Calculated properties

Compound  Space group  System  Theory  Remark  Result  lab value
monoclinic CdHg2S2Se  C2, #5  neutral Cd interstitial, 24-atom cell  rVV10  -  calculated E_LUMO − E_HOMO 0.000 eV  -
tetragonal TiZr2Ga2  P4/mbm, #127  -  HSE06  -  calculated VBM–CBM gap 0.00 eV  -
monoclinic Y2NiGe2  C2/m, #12  -  OFR2  -  average DOS within approximately ±0.4 eV of the Fermi level 0.635 states/eV per atom  -
tetragonal TaAuAl  P4/nmm, #129  -  LDA  doubtful: it includes the strain energy of another functional's geometry  E_f -0.26 eV per atom  -
double perovskite strontium aluminum tantalate  Fm-3m, #225  Mn on the Al site, 1 in 4  PBEsol+SOC  -  maximum on-site orbital magnetic moment (absolute value) 0.010 Bohr magnetons  -
tetragonal ScTi2Fe3  P4/mmm, #123  (101) facet, 11.2 Å film  optPBE-vdW  doubtful: it includes the strain energy of another functional's geometry  surface formation energy 2.45 J/m^2  -
cubic Co3CuN  Pm-3m, #221  B on the N site, 1 in 8  r²SCAN+rVV10  -  average DOS within approximately ±0.4 eV of the Fermi level 0.526 states/eV per atom; spin polarisation in the vicinity of the Fermi level -51.14 %; cell spin magnetic moment 39.45 Bohr magnetons; max. atomic spin moment ms 1.664 Bohr magnetons  -
orthorhombic Ba4Ni  Fdd2, #43  neutral Ni vacancy, 30-atom cell, Ni-rich  r2SCAN  -  formation enthalpy -0.12 eV  -
tetragonal CaLaBi6  P4/mmm, #123  In on the Bi site (next to 8 Bi and 4 Ca), 1 in 24  LDA  -  average DOS within approximately ±0.4 eV of the Fermi level 0.583 states/eV per atom  -
tetragonal diplatinum silicide  I4/mmm, #139  Ag on the Si site, 1 in 8  HSE06  -  average DOS within approximately ±0.4 eV of the Fermi level 0.183 states/eV per atom  -
rhombohedral Ta6NbCo6  R-3m, #166  (10-11) facet, 8.4 Å film  PBEsol  -  surface formation energy 3.30 J/m^2  -
monoclinic Ge2BiSbSe5  Cm, #8  neutral Bi on the Ge site (site 1 of 2), 36-atom cell, from the pure elements  LDA  doubtful: it includes the strain energy of another functional's geometry  formation enthalpy -0.13 eV  -
monoclinic MgLaCu2Si2  C2/m, #12  neutral Mg vacancy, 24-atom cell  r2SCAN  -  average DOS within approximately ±0.4 eV of the Fermi level 0.429 states/eV per atom  -
Fe3PtNi4  I4/mmm  neutral Fe vacancy (next to 4 Fe and 8 Ni), 32-atom cell  PBEsol+DMFT  -  maximum dynamically screened moment of a d shell in the paramagnetic state 2.645 Bohr magnetons; largest equal-time local magnetic moment of any d shell 2.830 Bohr magnetons  -
tetragonal molybdenum monoboride  -  -  r2SCAN  -  E_f -0.53 eV per atom  formation enthalpy = -104 kJ/mol (at 298 K)
MoAl5  P6322  Cu substituting for Mo, 1 in 8  PBEsol  doubtful  energy of substitution 2.01 eV  -
triclinic TaNb5As2P4  P1, #1  Zr on the Ta site, 1 in 4  r²SCAN+rVV10+SOC  doubtful: it includes the strain energy of another functional's geometry  energy of substitution -0.58 eV  -
rhombohedral CoNi3  R-3m, #166  (10-10) facet, 6.4 Å film  HSE06  -  calculated VBM–CBM gap 0.00 eV  -
Mg2CdZnO4  I-42m  (100) surface, 11.8 Å film  r2SCAN  -  electron affinity χ 5.94 eV  -
orthorhombic HfZr2  Cmcm, #63  (001) facet, 5.1 Å film  r2SCAN  -  surface formation energy 1.72 J/m^2  -
rhombohedral strontium digermanide  R-3m, #166  -  PET-OMAD-S (machine-learned potential)  -  GH 33.87 GPa; VRH-averaged elastic modulus E 81.80 GPa; C11 94.69 GPa; C12 25.44 GPa; C13 25.78 GPa; C33 77.74 GPa  -
Pd4Zn2SnGe  P4/mmm  neutral Pd vacancy, 32-atom cell, from the pure elements  vdW-DF2  doubtful: it includes the strain energy of another functional's geometry  formation enthalpy -0.26 eV  -
rhombohedral In3Al2PSb4  R3m, #160  (11-20) facet, 6.6 Å film  HSE06  -  electron affinity χ 4.41 eV  -
monoclinic Ca5S4Se  C2/m, #12  (010) facet, 6.0 Å film  HSE12s  -  calculated Eg^dir 2.248 eV  -